Simulation summary

Formula, Space group, System, Theory, Remark, Result, measured
Zn2SSe, "P3m1, #156", "Al-on-Zn substitution (AlZn) (next to 1 S and 3 Se), 1 in 18", hybrid DFT (HSE06), doubtful, total spin moment per cell 1 μB, -
tin germanide (SnGe), "R-3m, #166", "(0001) facet, 14.4 Å film, hydrogen-capped", DFT (PBE), doubtful, mean density of states in a window of roughly ±0.2 eV centred on EF 0.029 states/eV per atom, -
indium gallium selenide (In3GaSe4), "Cm, #8", "atomically thin sheet, 1 layer", PBEsol+D3(BJ), doubtful, ionisation energy 6.04 eV, -
vanadium tin selenide (VSnSe4), "C2/m, #12", "atomically thin sheet, 2 layers", PBE+D3(BJ), -, cleavage energy Ecl 0.44 J m-2, -
L12 CuPt3, Pm-3m, -, RPBE, -, theoretical electronic band gap 0.00 eV, -
calcite-type FeBO3, -, "Si-on-B substitution (SiB), 12.5% Si", vdW-DF-C09, not the ground state, mean density of states in a window of roughly ±0.4 eV centred on EF 0.541 states/eV per atom; electron spin polarization in an energy window around EF -53.82 %; total spin moment per cell 37.32 μB; maximum site-projected spin moment 3.990 μB, -
zinc-blende ZnSe, F-43m, "(110) surface, 5.9 Å film", revPBE, -, ionisation energy 5.47 eV, ionisation energy 6.82 eV ((110) face)
In4Al3P5As2, Cm, "neutral As vacancy (next to 3 Al and 1 In), 42-atom cell, from the pure elements", DFT (PBE), doubtful: it includes the strain energy of another functional's geometry, defect formation enthalpy ΔHf 3.41 eV, -